Simulation summary

1. InGa₂AlP₄ (space group P4̄2m, No. 111): r²SCAN cell length a 5.562 Å, cell parameter along the c axis 5.581 Å, crystallographic density Dx 3.897 g/cm^3, ⟨dNN⟩ 2.395 Å
2. ZrGa2-type TiAl₂: r²SCAN cell length a 3.914 Å, b lattice parameter 12.08 Å, cell parameter along the c axis 3.990 Å, crystallographic density Dx 3.587 g/cm^3, ⟨dNN⟩ 2.720 Å, minimum distance from Al to its nearest neighbors 2.708 Å; vs measured: a = 3.959, b = 12.094, c = 4.032 Å (diffraction, on the paper's own axes); TiAl2 (I41/amd): density 3.512 g/cm³ (X-ray density)
3. ZrNbSe3Te (space group Pm): r2SCAN+rVV10 cell length a 6.370 Å, b lattice parameter 3.669 Å, cell parameter along the c axis 12.75 Å, crystallographic density Dx 6.114 g/cm^3, ⟨dNN⟩ 2.661 Å, conventional-cell β 90.07 °
4. Pt₃CuGe₆ (space group R3̄m, No. 166), uniaxial strain ∥ [0001]: +2%: r²SCAN cell length a 4.052 Å, cell parameter along the c axis 37.25 Å, crystallographic density Dx 10.20 g/cm^3, ⟨dNN⟩ 2.564 Å, minimum distance from Pt to its nearest neighbors 2.517 Å, distance from Pt to its farthest first-shell neighbor 2.713 Å
5. Ni₂B (space group I4/mcm, No. 140): r²SCAN cell length a 4.929 Å, cell parameter along the c axis 4.214 Å, crystallographic density Dx 8.318 g/cm^3, ⟨dNN⟩ 2.111 Å, minimum distance from Ni to its nearest neighbors 2.113 Å, distance from Ni to its farthest first-shell neighbor 2.686 Å; vs measured: a = 4.99, c = 4.244 Å (CuAl2 type), density 8.03 g/cm³ (X-ray)
6. 1T-NbS₂, 2 GPa: r2SCAN+D3(BJ) cell length a 3.345 Å, cell parameter along the c axis 5.725 Å, crystallographic density Dx 4.701 g/cm^3, ⟨dNN⟩ 2.464 Å, minimum distance from S to its nearest neighbors 2.464 Å, distance from S to its farthest first-shell neighbor 2.464 Å; vs measured: NbS2 (P-3m1): a = 3.42, c = 5.938 Å (film, 293 K, synchrotron powder XRD); NbS2 (rhombohedral, R3m) at ambient pressure: density 4.4 g/cm³ (298 K)
7. Ge2S3Te, sheet: r²SCAN cell length a 3.454 Å, b lattice parameter 12.37 Å, ⟨dNN⟩ 2.460 Å, thickness t measured between outermost atomic centres 3.805 Å, minimum distance from Te to its nearest neighbors 2.752 Å, distance from Te to its farthest first-shell neighbor 2.824 Å
8. Sc₂Ni₂Ge₃ (space group Cmcm, No. 63), (001) plane strained biaxially by -1%: r²SCAN cell length a 3.895 Å, b lattice parameter 16.86 Å, cell parameter along the c axis 6.608 Å, crystallographic density Dx 6.508 g/cm^3, ⟨dNN⟩ 2.468 Å, minimum distance from Ni to its nearest neighbors 2.330 Å